[DFT (PBEsol)] Fe7Co2Al3 (Immm), Immm-type order, 33% pairs of dissimilar atoms: volume = 11.2 Å³ per atom
[r2SCAN meta-GGA] NaPuCO5 (P63/mmc), +1.2% biaxial strain in the (11-20) plane: volume = 13.0 Å³ per atom
[PET-OMAD-S (machine-learned potential)] YAu4Mg2 (I4/mmm): elastic constant C44 = 21.27 GPa, Poisson's ratio (Hill average) = 0.355, longitudinal speed of sound in a polycrystal = 3.470 km/s, transverse speed of sound in a polycrystal = 1.645 km/s, elastic Debye temperature = 207.3 K
[PET-OMat-S (machine-learned potential)] PuTl3 (Pm-3m): bulk modulus = 40 GPa
[HSE06 hybrid DFT] MgPb5Se6 (R32): calculated band gap = 1.38 eV
[HSE06 hybrid DFT] beta-magnesium pyrovanadate, [010] axis strained uniaxially by +1%: calculated smallest direct gap = 4.603 eV, hole mass (harmonic mean over directions) = 3.178 m_e, energy relative to the unstrained cell = 0.430 meV/atom, uniaxial stress, positive in tension = 1.042 GPa
[TM] Ta7Mo (I4/mmm), +1.5% biaxial strain parallel to (001): density of states within about 0.2 eV of the Fermi level = 1.186 states/eV per atom, mean in-plane stress, positive in tension = 3.557 GPa
[DFT (PBEsol)] RbZn2I5 (C2): mean electronic relative permittivity = 4.010, long-wavelength refractive index (mean over directions) = 2.002
[HSEsol] 6R-tantalum(IV) selenide, -1% biaxial strain parallel to (0001): density of states within about 0.2 eV of the Fermi level = 0.482 states/eV per atom
[DFT (PBEsol)] HfTi2MoC2N2 (P1): volume = 10.3 Å³ per atom
[r2SCAN meta-GGA] Ag2MnGaSe4 (C2): density of states within about 0.4 eV of the Fermi level = 0.308 states/eV per atom, spin polarisation near the Fermi level = 87.52 %, largest spin moment on one atom = 4.048 μB
[PET-OMat-S (machine-learned potential)] La8P2Te4SeS (C2/m) (remark: without LO-TO splitting): highest zone-center phonon frequency = 256 cm⁻¹
[PET-OMAD-S (machine-learned potential)] delta-WN (P-6m2), +4.5% uniaxial strain along [0001]: volume = 10.2 Å³ per atom [lab value: unstrained WN (P-6m2): volume 10.23 Å³/atom (diffraction)]
[r²SCAN+rVV10] Ti3Mg (Pm-3m): formation energy = 0.17 eV per atom
[MACE-MPA-0 (machine-learned potential)] LaTaN2O (P21/c): formation energy = -2.10 eV per atom
[DFT-LDA] hafnium(III) nitride (HfN) (P63/mmc), uniaxially strained by -2.25% along [0001], zero transverse strain (remark: doubtful): mean Fermi velocity = 5.047 10⁵ m/s
[r2SCAN meta-GGA] K2PdNiH6 (P-3m1): volume = 13.6 Å³ per atom
[r²SCAN+SOC] W2CoPt (Pmmm): net magnetic moment = 0.26 μB per atom
[HSE06 hybrid DFT] NaInHfF6 (P312): calculated smallest direct gap = 5.193 eV
[MACE-MPA-0 (machine-learned potential)] OsInO4 (P21/c): lowest optical phonon at the zone centre (negative if imaginary) = 74.55 cm⁻¹
[PET-OMAD-S+D3(BJ) (machine-learned potential)] Cs2HI (P4/mbm), +1% biaxial strain in the (001) plane, other dimensions held (remark: without LO-TO splitting): highest zone-center phonon frequency = 650 cm⁻¹
[DFT (PBEsol)] Ga2Al5P4As3 (R3m), +1.5% biaxial strain parallel to (10-10): mean electron effective mass = 0.35 electron masses
[rVV10] C8H6N2O2Se4 (P-1), P = 1.5 GPa: calculated band gap = 0.27 eV
[rev-vdW-DF2] ZrWS3Se (Pm), [001] axis strained uniaxially by +4.5%: density of states within about 0.2 eV of the Fermi level = 0.618 states/eV per atom, energy relative to the unstrained cell = 16.41 meV/atom, uniaxial stress, positive in tension = 5.631 GPa
[DFT (PBEsol)] Sr2FeIr4Ge3 (P-4m2), fixed Ca2FeIr4Ge3 cell: net magnetic moment = 0.31 μB per atom
[DFT (PBEsol)] hafnon (hafnium(IV) silicate), [001] axis strained uniaxially by +0.5% (remark: doubtful: two programs disagree under PBEsol): mean electron effective mass = 4.61 electron masses
[TM] Fe2InSi (P4/mmm), NM calculation: calculated band gap = 0.00 eV
[DFT (PBEsol)] NbMoB2 (Amm2): volume = 10.6 Å³ per atom
[GW (G0W0@HSE06)] ordered InAs0.25Sb0.75 (I-42m), fixed Ga4AsSb3 cell: calculated smallest direct gap = 1.321 eV
[PET-MAD-S 1.6 (machine-learned potential)] Zr3ZnN2 (P63/mmc): formation energy = -1.38 eV per atom
[HSE06+D3(BJ)] C18H10Cl2 (P-1), P = 4 GPa: calculated band gap = 1.43 eV
[BEEF-vdW] LaCoPb6 (P4/mmm): volume = 31.3 Å³ per atom